Simulation summary

crystal; space group; case; experiment; method; remark; result
ZrNb2C3 (zirconium niobium carbide); P-3m1; -; -; DFT (r2SCAN); -; "degree of elongation of the equilibrium particle shape 1; flatness of the Wulff construction 1; area fraction of the dominant facet family in the Wulff shape 100 %; area-weighted mean surface energy from the Wulff construction 1.60 J m⁻²; formation energy at a particle size of 5 nm -0.601 eV/atom; sphericity Ψ of the equilibrium particle shape 0.81"
Lu2IrAg; Fm-3m; -; -; r²SCAN+rVV10; -; formation energy from the elements -0.70 eV/atom
Ca24ZrTi3O32 (calcium zirconium titanium oxide); Pm-3m; (210) facet; -; DFT (r2SCAN); -; surface energy 1.21 J m⁻²
Sr2CuF6 (strontium copper fluoride); Cmce; -; volume 14.88 Å³/atom (diffraction); r²SCAN+U+rVV10; -; average volume per atom 14.7 Å³/atom
Ru5Ir4; I4/mmm; -; -; DFT (r2SCAN); -; formation energy from the elements -0.01 eV/atom
HgZn3S4; Pmn21; -; -; r²SCANh; -; average volume per atom 21.0 Å³/atom
Pb3SnTe4 (lead tin telluride); P4/mmm; interstitial hydrogen (H_i); -; r²SCAN+rVV10; -; "H–host binding energy for a single guest atom -1.20 eV; change in cell volume induced by one extra hydrogen atom 10.9 Å³; change in total magnetic moment of the cell on adding one H atom 0.00 μB"
KNa2BN2; I4/mmm; (213) surface; -; r²SCAN+rVV10; -; surface energy 0.76 J m⁻²
Ti3P-type GeLa3; -; (201) facet; -; DFT (r2SCAN); -; surface energy 0.87 J m⁻²
HfVGe (hafnium vanadium germanide); I4/mmm; -; -; DFT (r2SCAN); -; formation energy from the elements -0.69 eV/atom
columbite-type calcium metaniobate; -; -; formation enthalpy -2664 kJ/mol (powder, 298.15 K); DFT (r2SCAN); -; formation energy from the elements -3.13 eV/atom
BaNd2S4; Pnma; neutral S vacancy; -; r²SCAN+rVV10; 4f moments left out; net moment change per monovacancy (ΔM_vac) 0.87 μB